Calculated properties

[DD-r2SCANH+SOC] SiHF3 in P63, at 2 GPa: theoretical minimum vertical band gap = 14.53 eV
[LDA] rocksalt ScN in Fm-3m: atomic volume = 10.9 Å³/atom [measured: volume = 10.94 Å³/atom (diffraction)]
[MACE-MPA-0 (machine-learned potential)] InGaB4 in Immm (remark: doubtful: it relaxed to a cell whose proportions differ from the given one's by over 8%): atomic volume = 11.0 Å³/atom
[MACE-MPA-0+D3(BJ) (machine-learned potential)] černýite (Cu2CdSnS4), uniaxial [100] strain of +1%: E_strain = 0.211 meV/atom, σ_uniaxial (tensile > 0) = 0.331 GPa
[LDA] TiPt5P in P4/mmm, biaxial ε∥ = +3%, (001) plane: average DOS within approximately ±0.2 eV of the Fermi level = 0.698 states/eV per atom
[LDA] Pt2SSe3, sheet, on the lattice of Ge2SSe3 (remark: doubtful): electron affinity = 4.74 eV
[LDA] LuIrFeB2 in I-4m2: E_f = -0.63 eV/atom
[r2SCAN+D3(BJ)] SrCaSb4O8 in Cm: theoretical bandgap = 3.15 eV
[r2SCAN] Bi2CN2O2 in P-3m1: frequency of the lowest Γ-point optical mode (negative values denote imaginary frequencies) = 62.14 cm^-1
[PBEsol] Si2CO6 in C2, biaxial ε∥ = +0.5%, (001) plane: frequency of the lowest Γ-point optical mode (negative values denote imaginary frequencies) = 126.9 cm^-1, average electronic part of the relative permittivity = 2.783, mean long-wavelength refractive index = 1.668
[SCAN] Na3Ba3As2Bi in P-62m, at 1.5 GPa: hole eff. mass (directional harmonic avg.) = 0.283 m₀
[HSE06@PBE] Mg2SnGeO4 in Cm: theoretical bandgap = 2.81 eV
[HSE06] ReMoP2 in P63/mmc: theoretical bandgap = 0.00 eV
[HLE16] Mg3CrN4 in C2/m: theoretical bandgap = 1.07 eV
[PBEsol] SrPdNiSi5 in Imm2: E_f = -0.33 eV/atom
[r2SCAN] D022 NbPd3 in I4/mmm, +1.2% biaxial strain in the (001) plane: lattice parameter a = 3.952 Å, c-axis length = 7.924 Å, calculated density = 11.06 g/cm³, average nearest-neighbor distance = 2.794 Å, distance from niobium to the closest atom in its first coordination shell = 2.794 Å, longest Nb–X distance (X = first-shell neighbor) = 2.798 Å [measured: unstrained NbPd3 (I4/mmm): a = 3.895, c = 7.913 Å (diffraction)]
[vdW-DF2] PbMo6C3Ge4 in R3m: average DOS within approximately ±0.4 eV of the Fermi level = 0.747 states/eV per atom
[PBEsol] TiNbMo14 in Cmmm: atomic volume = 15.5 Å³/atom
[MACE-MPA-0 (machine-learned potential)] Ni5Co2Sn in I4/mmm: arithmetic mean of the Voigt and Reuss shear moduli = 84.33 GPa, E_Hill = 219.2 GPa, elastic stiffness constant C11 = 265.3 GPa, elastic stiffness constant C12 = 143.8 GPa, elastic stiffness constant C13 = 141.1 GPa, elastic stiffness constant C33 = 260.8 GPa
[CHGNet 0.3.0 (machine-learned potential)] BiNiO3 in R3m: elastic stiffness constant C44 = 37.71 GPa, polycrystalline Poisson's ratio ν (Hill average) = 0.280, polycrystalline longitudinal sound velocity = 3.981 km s⁻¹, vt (polycrystal) = 2.200 km s⁻¹, θD^el = 316.6 K
[PET-OMat-S (machine-learned potential)] La4Zn4InSn3 in Pm: atomic volume = 25.8 Å³/atom
[PET-OMat-S (machine-learned potential)] PbHgSeTe in P4mm: frequency of the lowest Γ-point optical mode (negative values denote imaginary frequencies) = -44.40 cm^-1
[PBEsol+U] CaNiCl6 in R-3: elastic stiffness constant C33 = 72.46 GPa, elastic stiffness constant C44 = 17.06 GPa, polycrystalline Poisson's ratio ν (Hill average) = 0.358, polycrystalline longitudinal sound velocity = 4.494 km s⁻¹, vt (polycrystal) = 2.111 km s⁻¹, θD^el = 254.6 K
[r2SCAN] BaScAgSe3 in P21/m, -1.6% biaxial strain in the (001) plane: electron band mass = 0.53 m₀